Simulation summary

As measured, LaAl4 (phase not stated) has a formation enthalpy of -42.2 kcal/mol (298 K). Calculations on LaAl4 [I4/mmm] with LDA yield an E_f of -0.35 eV per atom.
With HLE16, we obtain for Cd3Zn2Se2Te3 [R3m] a directional harmonic mean hole mass ⟨1/mh*⟩⁻¹ of 0.443 m_0.
With GGA-PBEsol, we obtain for Ti2AlN [P63/mmc] (-1% uniaxial strain along [1-100]) a density of electronic states g(E) within roughly 0.2 eV on either side of the Fermi level of 0.459 states/eV per atom, a ΔE vs. the undeformed cell of 1.235 meV per atom and a uniaxial stress σ (positive in tension) of -3.009 GPa.
With GGA-PBEsol, we obtain for HfTi2O6 [C2] a max. Γ phonon freq. (computed cell) of 799.6 1/cm and an excess enthalpy over a mechanical mixture of C2/m HfO2 and C2/m TiO2 of 19.43 meV per atom.
With LDA, we obtain for Cd3SnS4 [P4/mmm] a volume per atom of 19.9 A^3/atom.
With LDA, we obtain for TaZr2S5Se [P3m1] a volume per atom of 20.3 A^3/atom.
With r²SCAN, we obtain for In3Ga5P2As6 [R3m] (+1.2% shear strain between [1-100] and [0001]) a lowest zone-centre optic mode frequency (negative when imaginary) of 27.01 1/cm.
With SCAN+rVV10, we obtain for NaLiBaSnO4 [I-4] an E_f of -2.24 eV per atom.
With r²SCAN, we obtain for Fe3Ni4Ge [P4/mmm] (at 8 GPa) a density of electronic states g(E) within roughly 0.2 eV on either side of the Fermi level of 0.640 states/eV per atom, a spin polarization near the Fermi level of -54.90 % and a largest on-site spin moment of 2.994 μ_B.
Calculations on CaHfN2 [I41/amd] with GGA-PBEsol yield an E_f of -1.66 eV per atom.
Experimentally, Zr2Se (Pnnm) has a volume of 19.98 Å³/atom (diffraction). Calculations on Zr2Se [P63/mmc] with SevenNet-0 (machine-learned potential) yield a volume per atom of 21.9 A^3/atom.
Measurements on MgLa (Pm-3m) find a volume of 31.17 Å³/atom (diffraction). Calculations on B2 MgLa with HSE03 yield a volume per atom of 31.5 A^3/atom.
Calculations on MnRuAl [P4/nmm] with HSE06 yield a lowest zone-centre optic mode frequency (negative when imaginary) of 85.21 1/cm.
With r²SCAN, we obtain for In2Ga3As2Sb3 [R3m] (-1% biaxial strain in the (10-10) plane) (remark: without LO-TO splitting) a highest-frequency Γ mode without LO–TO splitting of 255 1/cm.
With r²SCAN, we obtain for LaLuO3 [Pnma] (-2% uniaxial strain along [100]) a maximum first-shell O–neighbour separation r_max of 2.520 Å and an average transverse strain of 0.644 %.
With GGA-PBEsol, we obtain for RbKAuAs [Ama2] (remark: doubtful) a directional harmonic mean hole mass ⟨1/mh*⟩⁻¹ of 1.628 m_0.
Calculations on HfMnGe [P-62m] with TPSS yield a density of electronic states g(E) within roughly 0.4 eV on either side of the Fermi level of 0.570 states/eV per atom, a spin polarization near the Fermi level of 0.79 % and a largest on-site spin moment of 2.881 μ_B.
Calculations on Ti3Rh [Pm-3m] with PBEsol+DMFT yield a largest lasting magnetic moment of any d shell in the paramagnetic regime of 0.287 μ_B, a largest instantaneous d-shell moment m_inst of 1.657 μ_B and a quasiparticle mass renormalisation of 1.265.
Calculations on SrLaPt2As2 [P-3m1] with vdW-DF3-opt2 yield a density of electronic states g(E) within roughly 0.2 eV on either side of the Fermi level of 0.354 states/eV per atom.
With GGA-PBEsol, we obtain for K2CdPbO4 [P2/m] a calculated Eg of 0.74 eV.
Experimentally, unstrained CuSiO3 (dehydrated dioptase, R-3) has a band gap of 3.52 eV (powder, 300 K, UV-VIS reflectance). Calculations on CuSiO3 [Pmma] (-3% uniaxial strain along [010]) with LC-ωPBE (remark: not the ground state) yield a calculated Eg of 8.93 eV.
With r²SCAN, we obtain for KB2SbO6 [R-3] an a-axis length of 4.886 Å, a cell parameter along the c axis of 18.23 Å, a volumetric mass density of 3.679 g cm⁻³ and a mean NN distance of 1.570 Å.
Calculations on YGaF6 [Fm-3m] with r²SCAN yield a volume per atom of 16.7 A^3/atom.
When CdGeP2 (I-42d) is measured, the band gap is 1.8 eV (0 K). Calculations on chalcopyrite CdGeP2 [I-42d] with HSE06 yield a calculated Eg^dir of 1.718 eV.